Within DFT-r2SCAN, MnNb2Te6(20-1) surface (C2/m) is found to have an E_vac − EF of 4.95 eV.

Within DFT-HSE06, YCr(BO3)2 (R-3) is found to have an E_f of -2.85 eV per atom.

Within DFT-r2SCAN, Ra3SnO4 (Pmn21) is found to have a magnetization M of 0.00 μB per atom.

MgPd2Au (Fm-3m) was studied in DFT-r2SCAN, where its density equals 11.29 g/cm³, its ΔE vs. competing phases equals 40 meV atom⁻¹, its atomization energy per atom equals 3.83 eV per atom and its density of states at the Fermi level equals 0.20 per eV per atom.

LaAu4(100) surface (I4/mmm) was studied in DFT-r2SCAN, where its E_vac − EF equals 4.55 eV.

Within DFT-r2SCAN, NiPdTe (P21/m) is found to have a magnetization M of 0.00 μB per atom.

Ra5V3O12F (P63/m) was studied in DFT-HSE06, where its theoretical smallest direct gap equals 5.65 eV.

Within r²SCAN+rVV10, Sr2(O2)F2 (C2/m) is found to have an E_f of -3.21 eV per atom.

Al2Te4O11(10-2) surface (P21/c) (atoms: as cut, against: InP) was studied in band alignment (HSE06, as a correction to r²SCAN), where its HSE06 conduction band offset relative to InP equals 1.03 eV, its HSE06 VBO for holes coming from InP equals 1.68 eV and its minimum band offset relative to InP (HSE06) equals 1.03 eV.

Cu2InGaSe4 (I-4) was studied in DFT-HSE06, where its E_f equals -0.61 eV per atom.

K6Si2O7(011) surface (P21/c) was studied in DFT-r2SCAN, where its surface formation energy equals 0.51 J/m2.

ScMoGe(210) surface (Pnma) was studied in DFT-r2SCAN, where its surface formation energy equals 1.76 J/m2.

ordered Zr0.5Ti1.5C (P-3m1) was studied in DFT-r2SCAN, where its equilibrium crystal shape (ECS) elongation equals 1, its Wulff shape flatness equals 1.38, its percentage of total facet area from the dominant form in the equilibrium morphology equals 56.7 %, its ⟨γ⟩_Wulff equals 1.83 J/m2, its formation energy at a particle size of 5 nm equals -0.448 eV per atom and its degree of sphericity of the equilibrium crystal habit equals 0.87.

Sc2SBr2 (R-3m) was studied in optB86b-vdW, where its E_f equals -1.86 eV per atom.

Within DFT-r2SCAN, Lu4Hf3O12(112) surface (P-1) is found to have a surface formation energy of 1.03 J/m2.

Y3AgN(110) surface (Pm-3m) was studied in DFT-r2SCAN, where its surface formation energy equals 1.12 J/m2.

Within DFT-r2SCAN, Ho3TaO7 (C2221) is found to have a self-trapped hole (STH) level above Ev of 1.94 eV and a STH binding energy of 0.667 eV.

Within r²SCAN+U, double perovskite Ca2CoTaO6 is found to have a magnetization M of 0.00 μB per atom.

Within DFT-r2SCAN, CdAlAsSe (Pca21) is found to have a density of 4.79 g/cm³, a ΔE vs. competing phases of 1 meV atom⁻¹ and an atomization energy per atom of 3.21 eV per atom.

Within r²SCAN+rVV10, In2SnBr6(11-20) surface (R3) is found to have a surface formation energy of 0.17 J/m2.

GeSb4Se7 (P-3m1) was studied in r²SCAN+rVV10, where its E_f equals -0.25 eV per atom.

Sc4AgIn3 (Im-3m) was studied in DFT-r2SCAN, where its mean formation energy of a set of vacancies equals 1.06 eV.

Mg3TeSe2 (Cc) was studied in DFT-r2SCAN, where its E_f equals -1.32 eV per atom.

Within DFT-r2SCAN, Hf4Ru12C3 (P4/mmm) is found to have an elastic shear modulus of 150 GPa and an elastic modulus (E) of 381 GPa.

Within r²SCAN+rVV10, Na2MnO3 (C2/m) is found to have an E_f of -2.04 eV per atom.

Ca3Ga3N5 (P-1) was studied in PBEsol-1/2, where its DFT-1/2 band gap Eg (PBEsol functional) equals 3.51 eV.

LiPtSb2 (P-3m1) was studied in r²SCAN+rVV10, where its magnetization M equals 0.00 μB per atom.

Within r²SCAN+rVV10, PtICl (R-3m) is found to have a mean atomic volume of 28.5 A^3/atom.

Within DFT-r2SCAN, TaAlB4 (P6/mmm) is found to have a density of 7.89 g/cm³, a ΔE vs. competing phases of 46 meV atom⁻¹, an atomization energy per atom of 6.43 eV per atom and a density of states at the Fermi level of 0.12 per eV per atom.

Ti5Zn2Al (P4/mmm) was studied in DFT-r2SCAN, where its density equals 5.10 g/cm³, its ΔE vs. competing phases equals 31 meV atom⁻¹, its atomization energy per atom equals 3.98 eV per atom and its density of states at the Fermi level equals 0.55 per eV per atom.

Within vdW-DF-cx, orthorhombic germanium(II) selenide is found to have a theoretical smallest direct gap of 0.76 eV. In experiments on GeSe (Pnma), the smallest direct gap is 1.15 eV (single crystal, room-temperature absorption).

CaSbO3 (P21/c) was studied in DFT-HSE06, where its theoretical smallest direct gap equals 3.08 eV and its theoretical electronic band gap Eg with SOC included equals 2.40 eV.